| Crystal | Symmetry | Case | Method | Remark | Result | experimental value |
|---|---|---|---|---|---|---|
| Bi2 O1 S1 Te1 | I-4m2, tetragonal | - | GGA-PBEsol | - | mixing enthalpy with respect to I4/mmm Bi2O2Te and I4/mmm Bi2S2Te 180.3 meV/atom | - |
| Ir1 Ni1 Sc1 Y1 (110) surface | F-43m, cubic | t_film = 9.2 Å | HISS | doubtful: it includes the strain energy of another functional's geometry | E_surf 1.34 J/m2 | - |
| Al8 Ni3 | C2/m, monoclinic | neutral Al vacancy (VAl) (site 4 of 4), supercell size: 33 atoms, chemical potential limit: Al-rich | HSE06 | doubtful: it includes the strain energy of another functional's geometry | formation energy E_f -0.17 eV | - |
| Au1 Ba1 Sc1 (100) surface | P4/nmm, tetragonal | t_film = 14.5 Å | MACE-MPA-0 (machine-learned potential) | - | E_surf 0.54 J/m2 | - |
| Zr2WMoS8 | Pmm2 | neutral S vacancy (next to 1 W and 2 Zr), 24-atom cell | LDA | - | DOS within ~0.4 eV of EF 0.499 states/eV per atom | - |
| Ga2 N4 Sn1 Zn1 | Pmm2, orthorhombic | - | MACE-MPA-0 (machine-learned potential) | - | B0 143 GPa | - |
| At1 F1 Pb1 | - | Ge at the Pb position (GePb) in a sheet, sublattice concentration 1/8 | HSE06 | doubtful | ionisation energy 6.36 eV | - |
| Ca1 Sn1 Zn1 | - | (001) slab, ~8 Å thick, indexed on the ordered crystal's axes | GGA-PBEsol | - | calculated VBM–CBM gap 0.00 eV | - |
| Fe3 Sb2 Ti2 | R3m, rhombohedral | - | GGA-PBEsol | doubtful | electron band mass 2.95 m_0 | - |
| Au1 In1 Mg1 | - | (110) slab, approximately 9 Å thick, with Hg on the outermost Au sites | HSE06 | - | calculated VBM–CBM gap 0.00 eV | - |
| CaGeO3 perovskite | Pnma, orthorhombic | - | r²SCAN | - | a 5.286 Å; b lattice parameter 7.448 Å; c lattice constant 5.261 Å | a = 5.27, b = 7.447, c = 5.261 Å (single crystal, 295 K, single-crystal X-ray diffraction, on the paper's own axes) |
| Cd6 Mg1 S8 Zn1 | Pm, monoclinic | - | r²SCAN | - | hole effective mass (harmonic mean over directions) 0.429 m_0 | - |
| W2C | P-31m | Pb substituting for W, 1 in 18 | GGA-PBEsol | - | DOS within ~0.4 eV of EF 0.509 states/eV per atom | - |
| Au2 Cu1 Zn4 | R-3m, rhombohedral | - | PET-OMat-S (machine-learned potential) | - | B0 96 GPa | - |
| Hg1 Tl1 (110) surface | Pm-3m, cubic | t_film = 8.0 Å | r²SCAN | - | workfunction 3.79 eV | - |
| Al3 Rh2 Ru1 | P4/mmm, tetragonal | - | HSE06 | - | DOS within ~0.4 eV of EF 0.188 states/eV per atom | - |
| Pt6 V1 W1 | P-6m2, hexagonal | Au at the Pt position (Au_Pt) (site 2 of 2), sublattice concentration 1/18 | HLE17 | - | DOS within ~0.4 eV of EF 0.849 states/eV per atom | - |
| CoNi | P-6m2 | - | BEEF-vdW | - | cell volume per atom 11.0 Å³ per atom | - |
| Al2 C3 Nb2 Ti3 | R-3m, rhombohedral | neutral interstitial C (C_i), 40-atom cell, μi = μi(pure element) | GGA-PBEsol | - | formation energy E_f 1.38 eV | - |
| Hf3Te | P1 | neutral Hf vacancy (next to 10 Hf and 3 Te), 32-atom cell, Hf-rich | r²SCAN | - | formation energy E_f 2.06 eV | - |
| C1 La6 Sb2 | - | (111) slab, thickness ≈ 12 Å, indices referred to the ordered cell, Y substituted for the outermost La | HSE12s | - | calculated VBM–CBM gap 0.00 eV | - |
| B2 In1 Ta3 | P63/mmc, hexagonal | neutral Ta vacancy (VTa) (6-fold site), 36-atom cell, μi = μi(pure element) | PET-OMat-S (machine-learned potential) | - | formation energy E_f 7.46 eV | - |
| Fe2Co4SiGe3 | Pmm2 | - | GGA-PBEsol | - | mean nearest-neighbour (NN) distance of silicon for a coordination number of 6 2.336 Å | - |
| NiIn2Te4 | I-4 | neutral Ni-on-In antisite (site 1 of 2), 35-atom cell | HSE06 | - | DOS within ~0.4 eV of EF 0.557 states/eV per atom | - |